| Crystal | Space group | System | Method | Remark | Result | experiment |
|---|---|---|---|---|---|---|
| orthorhombic ZrSc₂Pt₃Pd₃In₃ | No. 44 | +2% biaxial strain in (100), no Poisson relaxation | PET-MAD-S 1.6 (machine-learned potential) | without LO-TO splitting | highest phonon wavenumber at q = 0 (without LO–TO splitting) 198 cm^-1 | - |
| tetragonal Mn₃CoSn₈ | No. 89 | - | MACE-MPA-0 (machine-learned potential) | - | lowest zone-center optical phonon frequency (negative if imaginary) 66.47 cm^-1 | - |
| monoclinic Cd₄TaNbN₆ | No. 5 | - | PBEsol | - | compression modulus 128 GPa | - |
| SrCaO2 | P4/mmm | - | evGW@r2SCAN | - | calculated E_g^dir 6.356 eV | - |
| trigonal Zr₂Sn₂PtS₁₀ | No. 164 | - | rVV10 | doubtful: two programs disagree under rVV10 | hole effective mass m_h* harmonically averaged over directions 1.730 m0 | - |
| AlInGa2N2As2 | Pm | +3% biaxial strain in the (001) plane | PBEsol | - | DOS within ~0.2 eV of E_F 0.025 states/eV per atom; strain energy per atom 18.25 meV/atom; mean biaxial stress (tension positive) 5.531 GPa | - |
| tetragonal Cs₂NaAuO | No. 123 | - | HSE06 | - | ρ_calc 5.056 g/cm3; average nearest-neighbour interatomic distance 2.861 Å; unit-cell edge length a 6.084 Å; c lattice constant 4.452 Å; avg. NN distance at the Cs site (2 neighbors) 3.042 Å | - |
| monoclinic MgSbSe₂I | No. 12 | - | HISS | - | calculated E_g^dir 2.196 eV | - |
| orthorhombic CuIr₃ | No. 65 | uniaxial strain ε = +2.4% along [100] | WC | - | DOS within ~0.2 eV of E_F 1.563 states/eV per atom; mean Fermi velocity ⟨v_F⟩ 3.032 10⁵ m/s | - |
| monoclinic CrAu₅ | No. 10 | - | PBEsol | not the ground state; doubtful: it relaxed to a cell whose proportions differ from the given one's by over 8%; without LO-TO splitting | highest phonon wavenumber at q = 0 (without LO–TO splitting) 188 cm^-1 | - |
| hexagonal Ti₂AgNiAl₂ | No. 187 | - | SevenNet-l3i5 (machine-learned potential) | - | elastic constant C44 43.97 GPa; ν (Hill average) 0.347; v_L (polycrystal) 5.515 km/s; shear sound speed (polycrystalline) 2.669 km/s; Debye characteristic temperature from elastic data 359.7 K | - |
| rhombohedral BaSr₂Tl₄O₉ | No. 155 | - | HLE17 | - | electron band mass 0.37 m0 | - |
| orthorhombic V₃Zn | No. 65 | - | r2SCAN | - | cell volume per atom 13 Å3/atom | - |
| wurtzite ZnS | P63mc | -3% uniaxial strain along [1-100] | r2SCAN | - | strain averaged over the two transverse directions 0.870 % | - |
| trigonal InGaAl₂Sb₄ | No. 156 | - | r2SCAN | - | ρ_calc 4.909 g/cm3; average nearest-neighbour interatomic distance 2.690 Å; unit-cell edge length a 4.410 Å; c lattice constant 14.57 Å; avg. NN distance at the Sb site (4 neighbors) 2.712 Å | - |
| orthorhombic Mo₂Pd₅Ir | No. 38 | - | PET-OMAD-S (machine-learned potential) | - | shear sound speed (polycrystalline) 2.627 km/s; Debye characteristic temperature from elastic data 359.8 K | - |
| infinite-layer CaCuO₂ | - | ε = +2% along [100], all other strain components zero | PBEsol | without LO-TO splitting | highest phonon wavenumber at q = 0 (without LO–TO splitting) 594 cm^-1 | CaCuO2 (infinite-layer, P4/mmm): highest zone-centre phonon = 573 cm⁻¹ (film, 300 K, infrared reflectivity) |
| tetragonal BaMgAg | No. 139 | - | HSE06 | - | calculated band gap 0.0 eV | - |
| tetragonal BaMnPF | No. 129 | - | optPBE-vdW | - | net magnetization 0.4 μ_B/atom | - |
| LiBa2AgP2 | P-6m2 | - | HSE06 | - | formation enthalpy -0.9 eV/atom | - |
| monoclinic Cs₂SiS₃ | No. 12 | - | HSE06 | - | calculated band gap 4.0 eV | - |
| orthorhombic LiLa₂O₃H | No. 71 | - | HSE06+BSE | doubtful | binding energy E_b of the lowest-energy direct exciton 0.407 eV; index of refraction at 589 nm (excitons included) 2.261 | - |
| trigonal In₂AlNAs₂ | No. 156 | - | LDA | - | cell volume per atom 21 Å3/atom | - |
| monoclinic SbScSe₂Te | No. 8 | - | SevenNet-l3i5+D3(BJ) (machine-learned potential) | - | cell volume per atom 27 Å3/atom | - |